Computed values

Q: What does r2SCAN+rVV10 give for alpha-CoI2?
A: The formation energy is -0.24 eV per atom.
As measured, it has a formation enthalpy of -88.7 kJ/mol (298 K).

Q: What does BLYP give for GdCd4O(BO3)3 [No. 8]?
A: The formation energy is -2.10 eV per atom.

Task: estimate the r2SCAN-L result for cubic Laves phase MgCu2.
Answer: formation energy -0.13 eV per atom
When it is measured, the formation enthalpy is -34.79 kJ/mol (powder, solution calorimetry in liquid aluminium).

Q: What does rev-vdW-DF2 give for RbAg2SbS4 [P3221]?
A: The formation energy is -0.40 eV per atom.

Task: estimate the PBE0 result for GdPd [No. 63].
Answer: formation energy -0.93 eV per atom
Experimentally, it has a formation enthalpy of -165.2 kJ/mol (powder, direct synthesis calorimetry).

Q: What does PBE give for rock-salt LaSb [Fm-3m]?
A: The formation energy is -1.27 eV per atom.
Experimentally, it has a formation enthalpy of -261.1 kJ/mol (300 K, direct-reaction isoperibol calorimetry).

Task: estimate the r2SCAN+D3 result for Lu5In3 [No. 193].
Answer: formation energy -0.45 eV per atom

Task: estimate the revTPSS result for Sr2Si5N8 [No. 31].
Answer: formation energy -1.26 eV per atom

Q: What does LDA give for antifluorite Na2O?
A: The formation energy is -1.41 eV per atom.
Experiment gives it a formation enthalpy of -99.4 kcal/mol (anti-fluorite, 298 K).

Q: What does r²SCAN give for lead hexaferrite (PbFe12O19)?
A: The formation energy is -1.64 eV per atom.

Q: What does HSE06+D3 give for ScAg2 [I4/mmm]?
A: The formation energy is -0.33 eV per atom.

Q: What does r2SCAN+D3 give for La3CuO2S3 [No. 62]?
A: The formation energy is -2.72 eV per atom.

Task: estimate the BEEF-vdW result for NaInO2 [No. 166].
Answer: formation energy -1.66 eV per atom

Task: estimate the LAK result for γ-Si3N4 [Fd-3m].
Answer: formation energy -0.98 eV per atom
In the lab, it shows a formation enthalpy of -776 kJ/mol (powder, oxide melt drop solution calorimetry).

Q: What does r2SCAN+rVV10 give for ZnTa2O6 [No. 136]?
A: The formation energy is -2.83 eV per atom.

Task: estimate the vdW-DF-cx result for BeSO4 [No. 82].
Answer: formation energy -1.89 eV per atom
Measurements on it find a formation enthalpy of -288.05 kcal/mol, or -2.0818 eV/atom (α, 298 K).

Task: estimate the r2SCANh result for orthorhombic AgNbO3 [No. 57].
Answer: formation energy -2.10 eV per atom

Q: What does PBEsol give for farringtonite Mg3(PO4)2?
A: The formation energy is -2.69 eV per atom.
In the lab, it shows a formation enthalpy of -3780.7 kJ/mol (farringtonite, 298 K).

Q: What does HSE06+D3 give for Cs2NaBiCl6 [No. 225]?
A: The formation energy is -1.86 eV per atom.

Q: What does r2SCAN0 give for monoclinic KClO3 [P21/m]?
A: The formation energy is -0.75 eV per atom.
Experimentally, KClO3 (P21/m) has a formation enthalpy of -93.5 kcal/mol, or -0.8109 eV/atom (monoclinic, 298 K).

Task: estimate the RPBE result for Cr2O3 [No. 167].
Answer: formation energy -1.84 eV per atom
As measured, it has a formation enthalpy of -1140 kJ/mol.

Q: What does r2SCAN, corrected for spin-orbit coupling give for defect chalcopyrite HgIn2Se4?
A: The formation energy is -0.60 eV per atom.

Q: What does rev-vdW-DF2 give for TlSe-type TlInSe2?
A: The formation energy is -0.52 eV per atom.

Q: What does rev-vdW-DF2 give for scheelite CaWO4?
A: The formation energy is -2.82 eV per atom.
As measured, it has a formation enthalpy of -1645.2 kJ/mol (scheelite, 298.15 K).